Task: estimate the DFT (r2SCAN) result for A15 V3Si (Pm-3n) (+0.5% uniaxial strain along [110]).
Answer: volume 13 Å³/atom
Experimentally, unstrained V3Si (Pm-3n) has a volume of 13.30 Å³/atom (diffraction).

Q: What does PET-MAD-S 1.6 (machine-learned potential) give for AgHg₂InSe₄ (Ama2, #40)?
A: The volume is 29 Å³/atom.

Q: What does r²SCAN+D3(BJ) give for C₄H₉NO₄Se (Pc, #7) (at 3 GPa)?
A: The volume is 9 Å³/atom.

Task: estimate the hybrid DFT (HSE06) result for Li₁₀SiP₂Se₁₂ (P4₂mc, #105) (+0.5% uniaxial strain along [100]).
Answer: volume 22 Å³/atom

Q: What does DFT (PBEsol) give for Ti₂Rh (I4/mmm, #139) (at 7.5 GPa)?
A: The volume is 14 Å³/atom.

Q: What does DFT (PBEsol) give for LaAlGeN₂O₂ (P3m1, #156)?
A: The volume is 14 Å³/atom.

Task: estimate the r²SCAN+SOC result for Rh2In2Sn (P-3m1).
Answer: volume 19 Å³/atom

Q: What does GFN1-xTB (tight binding) give for Ga5Al2N7 (Imm2) (Imm2 order with 48% unlike pairs)?
A: The volume is 13 Å³/atom.